Calculated properties

| compound | symmetry | measured | method | remark | result |
|---|---|---|---|---|---|
| Mn6C | Cmcm | - | r²SCAN | the magnetic order is undecided | largest atomic magnetic moment 3.84 Bohr magnetons; μ0M 0.05 T; magnitude of the spin polarisation of the Fermi-level density of states 8 % |
| La3MnFeS7 | P63 | - | r²SCAN | - | cell volume per atom 22.9 A^3/atom |
| Li4Ni3Ti3Sb2O16 | Cm | - | r2SCAN+U | - | cell volume per atom 10.4 A^3/atom |
| SrPd3Zn2 | P6/mmm | - | the RPA on the bulk modulus (on r2SCAN's orbitals) | - | bulk modulus K calculated within the RPA 98 GPa |
| dhcp La | P63/mmc | volume 37.42 Å³/atom (diffraction) | r²SCAN | - | cell volume per atom 37.3 A^3/atom |
| LuTaC₂ | R-3m, #166 | - | r2SCAN+DMFT at 600 K with a fixed double counting | - | smaller of the magnetic-ion shares of the valence and conduction band edge states in DMFT, taken as 0 when no gap exists or a wide band sets it 0.00 % |
| BaMg4Si3 | P4/mmm | - | r²SCAN | - | D_calc 2.90 g/cc; E_hull (compound itself excluded from the hull) -11 meV/atom; atomization energy per atom 3.20 eV atom⁻¹; density of states at the Fermi energy 0.11 per eV per atom |
| Rb2LiVS4 | Fddd | - | r2SCAN+rVV10 | - | B0 19 GPa |